Al4Ge in R-3m, #166 was studied in vdW-DF2, where its average volume per atom equals 27.4 Å³/atom.
Within HSE06@PBE, Pb2HfZrO6 in P4/mmm, #123 is found to have a theoretical minimum direct band gap of 3.513 eV.
Within LDA, WCrO6 in P21/m, #11 (under biaxial strain of +1% in the (001) plane) is found to have a hole effective mass mh* harmonically averaged over directions of 1.760 m_e.
Sr2FeTaO6 in P4/mmm, #123 (+0.8% uniaxial deformation along [100]) was studied in PBEsol, where its theoretical band gap equals 0.00 eV. In the lab, Sr2FeTaO6 (alloy, Pnma) shows a band gap of 2.08 eV (nanostructure, diffuse reflectance).
Within PBE, PtTl4 in Im-3m, #229 (under an applied pressure of 4 GPa) is found to have a mean density of states in a window of roughly ±0.2 eV centred on EF of 0.574 states/eV per atom.
MnTe in Cmc21 was studied in PBEsol, where its bulk modulus K equals 41 GPa. In the lab, MnTe (P63/mmc) shows a bulk modulus of 54 GPa.
Within HSEsol, VSn2S6 in P-3m1, #164 (under an applied pressure of 3 GPa) is found to have a theoretical band gap of 0.00 eV.
Within PBE, Ca3H2I4 in I4/mmm, #139 is found to have an average volume per atom of 39.9 Å³/atom.
Within PET-MAD-S 1.6+D3(BJ) (machine-learned potential), zinc phosphide in Ia-3, #206 is found to have an average volume per atom of 17.9 Å³/atom. When Zn3P2 (P42/nmc) is measured, the volume is 18.59 Å³/atom (diffraction).
Ga3AlSb4 in Amm2, #38 (+1% uniaxial deformation along [010]) was studied in PBE, where its total energy per atom referenced to zero strain equals 0.630 meV per atom and its σ (uniaxial, tension positive) equals 0.702 GPa.
MgZnS2 in P4/mmm, #123 was studied in PBEsol, where its average volume per atom equals 16.6 Å³/atom.
Within PBEsol, Hf4AlN3 in P63/mmc is found to have an a of 3.165 Å, a lattice parameter c of 24.59 Å, a D_calc of 12.19 g/cc, a mean nearest-neighbour distance of 2.313 Å, a minimum first-shell distance around Hf of 2.214 Å and a longest Hf bond length in the first coordination shell of 2.266 Å.
Within PBEsol, Mn2SO4 in P2/c, #13 (remark: doubtful: it includes the strain energy of another functional's geometry) is found to have a ΔEf of -0.83 eV/atom.
Ga2AlPAs2 in P3m1, #156 (+1.5% (11-20) biaxial strain, out-of-plane dimension fixed) was studied in PBEsol, where its theoretical minimum direct band gap equals 0.753 eV.
Within PBE, BaPd2PAs in P4/mmm, #123 (+3% (001) biaxial strain, out-of-plane dimension fixed) (remark: doubtful) is found to have a mean density of states in a window of roughly ±0.2 eV centred on EF of 0.316 states/eV per atom.
Fe2Co2PtNi7 in Pmm2, #25 (under biaxial strain of +3% in the (001) plane) was studied in PET-OMat-S (machine-learned potential), where its total energy per atom referenced to zero strain equals 12.69 meV per atom and its half-trace of the in-plane stress tensor (compression negative) equals 5.597 GPa.
Ge2Ga2Te5 in P-3m1, #164 (under biaxial strain of +2.4% in the (0001) plane) was studied in rev-vdW-DF2, where its a equals 4.230 Å, its lattice parameter c equals 15.96 Å, its D_calc equals 6.197 g/cc, its mean nearest-neighbour distance equals 2.873 Å, its minimum first-shell distance around Ge equals 2.930 Å and its longest Ge bond length in the first coordination shell equals 2.991 Å.
WNb6 in Fmmm, #69 (in the WMo6 lattice) was studied in PBEsol, where its mean nearest-neighbour distance equals 2.698 Å and its average distance from the Nb site to its 8 nearest neighbors equals 2.718 Å.
Within SevenNet-l3i5 (machine-learned potential), Ba2TiTaO6 in P4/mmm, #123 is found to have a bulk modulus K of 153 GPa.
W2SSeTe2 in P3m1, #156 was studied in LDA, where its average volume per atom equals 20.8 Å³/atom.
LaYCuO4 in Aem2, #39 (under biaxial strain of -2.4% in the (010) plane) was studied in PBE, where its a equals 5.475 Å, its unit-cell edge length b equals 5.374 Å, its lattice parameter c equals 12.35 Å, its D_calc equals 6.497 g/cc, its mean nearest-neighbour distance equals 2.080 Å and its minimum first-shell distance around La equals 2.214 Å.
Within PBE+D3(BJ), InGaSe2 in R3m is found to have a D_calc of 5.298 g/cc, a mean nearest-neighbour distance of 2.572 Å, an a of 3.898 Å, a lattice parameter c of 24.48 Å and an average distance from the Se site to its 3 nearest neighbors of 2.574 Å.
Within HSE06@PBE, W3MoS4Se4 in Cm (+4.5% shear strain between [001] and [010]) is found to have a theoretical minimum direct band gap of 1.792 eV.
PbGe2SnTe5 in P3m1, #156 (under biaxial strain of +2% in the (0001) plane) was studied in rev-vdW-DF2, where its average volume per atom equals 30.6 Å³/atom.
KLiHI in P4mm (+3% biaxial strain in the (100) plane, other dimensions held) was studied in PBE+D3(BJ), where its total energy per atom referenced to zero strain equals 7.033 meV per atom and its half-trace of the in-plane stress tensor (compression negative) equals 1.326 GPa.
zinc-blende ZnSe was studied in B3PW91, where its theoretical band gap equals 2.54 eV. In experiments on it, the band gap is 2.7 eV (p-type).
FeNiB in Fmmm was studied in PBEsol, where its average volume per atom equals 8.6 Å³/atom.
Within PBE, GeZr2SiO8 in Cmmm, #65 (Cmm2 ordered phase, 80% dissimilar pairs) is found to have a theoretical band gap of 1.27 eV.
Within PET-MAD-S 1.6 (machine-learned potential), Ga2AlN2Sb in Imm2 (remark: doubtful: it relaxed to a cell whose proportions differ from the given one's by over 8%; without LO-TO splitting) is found to have a top zone-centre optical mode of 751 cm^-1.
Cu5S4Te in Cm was studied in PBEsol, where its D_calc equals 5.281 g/cc, its mean nearest-neighbour distance equals 2.238 Å, its a equals 6.347 Å, its unit-cell edge length b equals 3.687 Å, its lattice parameter c equals 15.54 Å and its lattice parameter β (conventional cell) equals 97.35 degrees.
Within PBEsol, InPO4 in P3121 is found to have an electron band mass of 0.48 m_e.
Within PBE, NiAl2 in Immm, #71 (under biaxial strain of -2.4% in the (001) plane) (remark: without LO-TO splitting) is found to have a top zone-centre optical mode of 430 cm^-1.